First-principles data

* InGa2YN4 (P3m1): PBEsol (remark: doubtful) ε_∞ (isotropic average) 7.462
* Cr5PtNi4 (P4/mmm): SevenNet-0 (machine-learned potential) stiffness matrix element C44 105.0 GPa, Poisson's ratio (Voigt–Reuss–Hill average) 0.367, isotropic aggregate V_P 5.916 km/s, polycrystalline transverse sound velocity 2.708 km/s, Debye temperature Θ_D from the average sound velocity 398.6 K
* LaScO3 (P3m1): PBEsol cell length a 3.679 Å, unit cell dimension c 5.780 Å, calculated density 5.681 g/cm3, nearest-neighbor distance averaged over all atoms 2.180 Å, minimum pair distance r_min around Sc sites 1.984 Å; vs observed: LaScO3 (perovskite, Pnma): density 5.786 g/cm³ (from unit-cell volume)
* ordered In0.25Al0.75Sb (R3m): r2SCAN lowest zone-center optical phonon frequency (negative if imaginary) 35.04 cm^-1
* Cs3CuS (P63/mmc): SevenNet-l3i5 (machine-learned potential) (remark: doubtful: it relaxed to a cell whose proportions differ from the given one's by over 8%) stiffness matrix element C11 8.26 GPa, stiffness matrix element C12 3.73 GPa, stiffness matrix element C13 -2.92 GPa, stiffness matrix element C33 12.90 GPa, stiffness matrix element C44 -1.27 GPa
* ZrSnTe4, 2D sheet, biaxial in-plane strain ε = -2%: revPBE E_vac − E_F 5.03 eV
* ordered Sr0.5Ca0.5RuO3 (P4/mmm): MACE-MPA-0 (machine-learned potential) stiffness matrix element C44 48.38 GPa, Poisson's ratio (Voigt–Reuss–Hill average) 0.371, isotropic aggregate V_P 6.438 km/s, polycrystalline transverse sound velocity 2.913 km/s, Debye temperature Θ_D from the average sound velocity 422.6 K
* 4H-ZnS, ε_biax = +1.5% in the (0001) plane: GLLB-SC computed band gap E_g 3.80 eV; vs observed: unstrained ZnS (4H, P63mc): band gap 3.85 eV
* MnCo3 (P63/mmc): MEAM (force field) volume 11.2 A^3/atom
* TiCoNi2Si8 (Cmmm): PBEsol DOS within ~0.4 eV of E_F 0.377 states/eV per atom
* Ga2Se2Te (R-3m): vdW-DF volume 27.2 A^3/atom; vs observed: Ga2Se2Te (I41md): volume 28.26 Å³/atom (diffraction)
* CaAl2SnO6 (R32), P = 5 GPa: rigid-ion Morse (force field) volume 9.8 A^3/atom
* ordered InGa0.5Al0.5O3 (P-6m2), ε_[0001] = +1.5%, uniaxial: PBEsol computed minimum direct energy gap 2.049 eV
* VTiGe2 (Cmmm), fixed HfTiGe2 cell: r2SCAN+rVV10 DOS within ~0.2 eV of E_F 0.779 states/eV per atom, mean Fermi speed 3.051 10⁵ m/s
* CaZrMn2Co2 (Imm2): SevenNet-l3i5 (machine-learned potential) volume 14.8 A^3/atom
* InGaZnO4 (R3m), ε_biax = +0.8% in the (0001) plane: RPBE computed minimum direct energy gap 1.329 eV; vs observed: unstrained InGaZnO4 (R-3m): band gap 3.27 eV (powder, optical gap)